Simulation summary

With PET-OMat-S (machine-learned potential), we obtain for intermetallic Zr2Au [C2/m] a volume of 21 Å³/atom. As measured, Zr2Au (I4/mmm) has a volume of 20.52 Å³/atom (diffraction).